CdZnSeTe (P3m1, no. 156), +0.8% [11-20] uniaxial strain / Stillinger-Weber (force field) (remark: without LO-TO splitting) / ω_max(Γ) 301 cm⁻¹
CaSO4 (F-43m, no. 216), +1% [001] uniaxial strain, lateral dimensions fixed / PBEsol (remark: doubtful: differences from other cells or methods may come from unequal k-meshes, smearings or other settings; without LO-TO splitting) / ω_max(Γ) 1075 cm⁻¹; vs expt.: unstrained CaSO4 (Cmcm): highest zone-centre phonon 1160 cm⁻¹ (Raman)